In2CO (R-3m, No. 166), -0.8% biaxial strain parallel to (0001) by PBEsol => near-Fermi-level density of states (DOS, window half-width ≈ 0.2 eV) 0.135 states/eV per atom, total energy per atom referenced to zero strain 1.701 meV per atom, mean biaxial stress (tension positive) -2.116 GPa
NbAuS3 (P2_1/m, No. 11) by rev-vdW-DF2 => near-Fermi-level density of states (DOS, window half-width ≈ 0.2 eV) 0.072 states/eV per atom
In7CdBa2 (P-4m2, No. 115) by r2SCAN (remark: doubtful) => near-Fermi-level density of states (DOS, window half-width ≈ 0.2 eV) 0.318 states/eV per atom
AlCoFe2Sc2 (C2/m, No. 12), +2% biaxial strain parallel to (100) by PBEsol => near-Fermi-level density of states (DOS, window half-width ≈ 0.2 eV) 0.799 states/eV per atom, degree of spin polarisation around E_F -13.62 %, maximum site-projected spin moment 1.639 Bohr magnetons, total energy per atom referenced to zero strain 5.900 meV per atom, mean biaxial stress (tension positive) 3.220 GPa
L21 AlCo2Nb, at 2 gigapascals by r2SCAN => near-Fermi-level density of states (DOS, window half-width ≈ 0.2 eV) 0.211 states/eV per atom, average band velocity magnitude at E_F 4.630 10⁵ m/s, degree of spin polarisation around E_F 99.98 %, maximum site-projected spin moment 1.181 Bohr magnetons [experiment: AlCo2Nb (Fm-3m) at ambient pressure: ordered moment 0.67 μB (for Co)]
Sc2Na2As2O (I4/mmm, No. 139), uniaxial strain ∥ [001]: +3.6%, transverse dimensions constant by r2SCAN => near-Fermi-level density of states (DOS, window half-width ≈ 0.2 eV) 0.058 states/eV per atom, total energy per atom referenced to zero strain 5.802 meV per atom, uniaxial stress (+ tensile, − compressive) 2.488 GPa
Rh2Mn2Ba2As3P (C2, No. 5) by r2SCAN+rVV10 => near-Fermi-level density of states (DOS, window half-width ≈ 0.2 eV) 0.557 states/eV per atom
NbTa5 (P-3m1, No. 164), uniaxial strain ∥ [0001]: +1.5%, transverse dimensions constant by PBEsol => near-Fermi-level density of states (DOS, window half-width ≈ 0.2 eV) 1.306 states/eV per atom, total energy per atom referenced to zero strain 3.531 meV per atom, uniaxial stress (+ tensile, − compressive) 4.413 GPa
AlB3As4 (R3m) by GFN1-xTB (tight binding) => near-Fermi-level density of states (DOS, window half-width ≈ 0.2 eV) 0.046 states/eV per atom
Ir4RuFe (P2/m, No. 10) by PBEsol => near-Fermi-level density of states (DOS, window half-width ≈ 0.2 eV) 0.996 states/eV per atom, degree of spin polarisation around E_F 4.97 %, maximum site-projected spin moment 2.157 Bohr magnetons
Al2Hf5N3 (R-3m, No. 166), -1% [11-20] uniaxial strain by r2SCAN => near-Fermi-level density of states (DOS, window half-width ≈ 0.2 eV) 0.317 states/eV per atom, total energy per atom referenced to zero strain 1.520 meV per atom, uniaxial stress (+ tensile, − compressive) -3.240 GPa
NiTaB (Cmcm, No. 63), at 2 gigapascals by HSE06 => near-Fermi-level density of states (DOS, window half-width ≈ 0.2 eV) 0.234 states/eV per atom
WB2 (R-3m, No. 166) by r2SCAN => near-Fermi-level density of states (DOS, window half-width ≈ 0.2 eV) 0.288 states/eV per atom
NbC (P-6m2, No. 187) by LDA => near-Fermi-level density of states (DOS, window half-width ≈ 0.2 eV) 0.806 states/eV per atom, average band velocity magnitude at E_F 3.742 10⁵ m/s
AuPd3Ta4 (Pm, No. 6), biaxially strained by +1% in the (100) plane, cell otherwise fixed by PBEsol => near-Fermi-level density of states (DOS, window half-width ≈ 0.2 eV) 0.685 states/eV per atom
Pt2SrBaGe6 (Amm2, No. 38) by r2SCAN+SOC (remark: doubtful) => near-Fermi-level density of states (DOS, window half-width ≈ 0.2 eV) 0.315 states/eV per atom
AuAsSe (P21/m) by mBEEF => near-Fermi-level density of states (DOS, window half-width ≈ 0.2 eV) 0.430 states/eV per atom
Ba5In (P4/mmm) by LDA => near-Fermi-level density of states (DOS, window half-width ≈ 0.2 eV) 1.279 states/eV per atom
Ir4N (Pm-3m, No. 221) by r2SCAN+SOC => near-Fermi-level density of states (DOS, window half-width ≈ 0.2 eV) 1.268 states/eV per atom
SnScGd (I4/mmm, No. 139) by PBEsol => near-Fermi-level density of states (DOS, window half-width ≈ 0.2 eV) 1.099 states/eV per atom, degree of spin polarisation around E_F 4.36 %, maximum site-projected spin moment 6.962 Bohr magnetons
Nb2CS2 (R-3m), +1.6% uniaxial strain along [11-20] by r2SCAN+D3(BJ) => near-Fermi-level density of states (DOS, window half-width ≈ 0.2 eV) 0.313 states/eV per atom, total energy per atom referenced to zero strain 3.092 meV per atom, uniaxial stress (+ tensile, − compressive) 4.017 GPa
Sn2CoLa6 (P-62m, No. 189), +1.5% biaxial strain parallel to (0001) by v2-sregTM => near-Fermi-level density of states (DOS, window half-width ≈ 0.2 eV) 1.387 states/eV per atom
SnCu8Ge (P422, No. 89) by r2SCAN => near-Fermi-level density of states (DOS, window half-width ≈ 0.2 eV) 0.236 states/eV per atom
Zr4RuNi (P4/mmm) by mBEEF => near-Fermi-level density of states (DOS, window half-width ≈ 0.2 eV) 0.879 states/eV per atom